TaRuSi (P21/m), neutral Ta vacancy (next to 7 Ru and 5 Si), 36-atom cell by r2SCAN meta-GGA -> electronic density of states near the Fermi level (within about 0.4 eV) 0.599 states/eV per atom
trigonal Li₂ZrF₆(112̄0) slab, 10.0 Å thick by vdW-DF2 (remark: doubtful: it includes the strain energy of another functional's geometry) -> surface energy σ 0.92 J/m²
wurtz-stannite MgCu₂SiS₄ by RS-DDH -> theoretical widest band gap in the vicinity of the Fermi level 3.192 eV, theoretical electronic gap between occupied and empty levels 3.192 eV; vs experiment: band gap = 3.2 eV (powder, UV/Vis/NIR diffuse reflectance)
Co₂PtTe₆(112̄0) slab (P3̄1m), 13.4 Å thick by r2SCAN meta-GGA -> electronic density of states near the Fermi level (within about 0.2 eV) 0.640 states/eV per atom
ordered Sn₀.₈Ge₀.₂Te (R3̄m) by HISS -> theoretical E_gap 0.20 eV
BiIn₃Se₆(010) slab (P2₁/m), 4.1 Å thick by MACE-MPA-0+D3(BJ) (machine-learned potential) -> surface energy σ 0.37 J/m²
NbRuNiAl(110) slab (F4̄3m), 6.4 Å thick by DFT (PBEsol) -> surface energy σ 2.10 J/m²
Pb₇S₂Se₃Te₂ (P1̄), neutral tellurium-on-selenium antisite (site 2 of 2), 28-atom supercell by r2SCAN meta-GGA -> theoretical widest band gap in the vicinity of the Fermi level 0.711 eV, theoretical electronic gap between occupied and empty levels 0.711 eV
SrAl₂As₂ (P6₃/mmc), neutral strontium self-interstitial, 40 atoms per supercell, pure elements as reference by HSE06 hybrid DFT (remark: doubtful: it includes the strain energy of another functional's geometry) -> defect formation enthalpy ΔHf 0.86 eV
Hf₄S(001) slab (P2/c), 5.7 Å thick by r2SCAN meta-GGA -> average nearest-neighbor distance ⟨dNN⟩ 2.548 angstrom, film thickness (nucleus to nucleus) 4.093 angstrom, minimum nearest-neighbour distance 2.483 angstrom
Pt₈Sn (I4/mmm) by HSE06 hybrid DFT -> theoretical E_gap 0.00 eV
Ba₂RuAlO₆ (Fm3̄m) by HSEsol (remark: not the ground state) -> theoretical widest band gap in the vicinity of the Fermi level 1.714 eV, theoretical electronic gap between occupied and empty levels 1.714 eV, maximum local spin moment 2.010 Bohr magnetons
CeCoC₂(010) slab (Cc), 5.2 Å thick by r2SCAN+rVV10 -> EA 3.08 eV
Hf₅N₄(101̄1) slab (R3̄m), 5.5 Å thick by DFT (PBEsol) (remark: doubtful: the cells may differ in a second way, such as a distortion that only some of them made, so their differences needn't come from the stated change) -> electronic density of states near the Fermi level (within about 0.2 eV) 0.660 states/eV per atom
AgCuF₃(100) slab (Pnma), 8.3 Å thick by HSE06 hybrid DFT (remark: doubtful) -> ionization energy 7.49 eV
Sn₅Ge₈Si (Cm), substitutional indium on the tin site (site 2 of 5), substituted fraction x = 1/15 by DFT-LDA -> ΔE_sub 0.40 eV
ScTiCu₄Al₂ (I4₁/amd) by MACE-MPA-0 (machine-learned potential) (remark: without LO-TO splitting) -> ω_max(Γ) 304 1/cm
K₂CaMgAs₂ (P4̄m2), substitutional silicon on the arsenic site, substituted fraction x = 1/8 by r2SCAN meta-GGA (remark: doubtful) -> maximum local spin moment 0.453 Bohr magnetons
AgCu₂PSe₄(100) slab (I4̄2m), 8.6 Å thick by N12-SX -> theoretical Eg (direct) 1.661 eV
TaRu (C2/c) by r2SCAN meta-GGA -> cell volume per atom 15.9 A^3/atom; vs experiment: TaRu (P4/mmm): volume = 15.79 Å³/atom (diffraction)
ZrMoSi(001) slab (Pnma), 8.2 Å thick by r2SCAN meta-GGA -> surface energy σ 2.54 J/m²
Ca₂MgS₃ (P3̄m1), substitutional lithium on the magnesium site, substituted fraction x = 1/4 by r2SCAN meta-GGA -> length of lattice vector a 3.925 angstrom, length of lattice vector c 9.550 angstrom, doped-site bond distance d_avg, averaged over the 6 nearest neighbours 2.726 angstrom, atomic volume change ΔΩ/Ω0 0.235 %
ScZrRuGa (P4mm) by HSE06 hybrid DFT -> electronic density of states near the Fermi level (within about 0.4 eV) 0.227 states/eV per atom
Sc4AsS2 (P21/m), Ge substituting for As, 1 in 4 by SevenNet-0 (machine-learned potential) -> ΔE_sub 0.45 eV